Calculated properties

With Stillinger-Weber (force field), we obtain for wurtzite zinc sulfide (No. 186) (+2% isotropic strain within the (10-10) plane) a mean atomic volume of 20.1 Å³ per atom. As measured, unstrained ZnS (P63mc) has a volume of 19.81 Å³/atom (diffraction). With LDA, we obtain for α-tin (No. 227) a mean atomic volume of 33.0 Å³ per atom. As measured, it has a volume of 34.19 Å³/atom (diffraction). Calculations on ZrTiH4 (C2/m) (-3% biaxial strain in the (001) plane) with GGA-PBEsol yield a mean atomic volume of 7.9 Å³ per atom. Calculations on β-TaNO (No. 14) (under uniaxial strain of -0.75% in the [100] direction) with PET-MAD-S 1.6 (machine-learned potential) yield a mean atomic volume of 10.7 Å³ per atom. Measurements on unstrained TaNO (P21/c) find a volume of 10.66 Å³/atom (diffraction).